Simulation summary

H4PbNCl3 [R3, no. 146] was studied in DD-RSH-CAM, where its calculated smallest direct gap equals 5.084 eV. Ca2ZnO3 [P-3m1, no. 164] was studied in DFT (r2SCAN), where its mean electronic relative permittivity equals 3.925, its long-wavelength refractive index (mean over directions) equals 1.981 and its birefringence (extraordinary less ordinary index) equals -0.040. silver aluminum sulfide [P3m1, no. 156] was studied in hybrid DFT (HSE06), where its volume equals 18.4 Å³ per atom. Experimentally, it has a volume of 18.14 Å³/atom (diffraction). SbPO5 [P4/nmm, no. 129] was studied in SevenNet-0 (machine-learned potential), where its volume equals 11.9 Å³ per atom. Experimentally, SbPO5 (C2/c) has a volume of 12.35 Å³/atom (diffraction). Within PET-OMat-S (machine-learned potential), K2Be2PAs [P-6m2] (remark: without LO-TO splitting) is found to have a highest zone-center phonon frequency of 572 cm⁻¹. TeSe5 [C2, no. 5] was studied in DFT (PBEsol), where its volume equals 25.4 Å³ per atom. germanium diphosphide [Pa-3, no. 205] was studied in HSE12s, where its volume equals 17.2 Å³ per atom. Within DFT (r2SCAN), SrCuZnGa2 [I-4m2, no. 119] is found to have a density of states within about 0.2 eV of the Fermi level of 0.421 states/eV per atom, a Drude plasma energy (mean over directions) of 5.868 eV, a Drude plasma energy (in the basal plane) of 5.688 eV, a Drude plasma energy (along c) of 6.212 eV, a resistivity times mean free path, ρλ (mean over directions) of 11.71 10⁻¹⁶ Ω m² and a resistivity times mean free path, ρλ (in the basal plane) of 11.49 10⁻¹⁶ Ω m². NaCdGaTe3 [Cm, no. 8] was studied in hybrid DFT (HSE06), where its calculated smallest direct gap equals 1.335 eV. SnPbSi [P-3m1, no. 164] was studied in DFT-LDA, where its lowest optical phonon at the zone centre (negative if imaginary) equals 21.36 cm⁻¹. Within mBEEF, Ba2ZnF6 [P-3m1] is found to have a mean electron effective mass of 0.55 electron masses. Within GFN1-xTB (tight binding), Ga3AlN4 [R3m, no. 160] (+1.6% [11-20] uniaxial strain, lateral dimensions fixed) is found to have an energy relative to the unstrained cell of 1.775 meV/atom and a uniaxial stress, positive in tension of 2.741 GPa.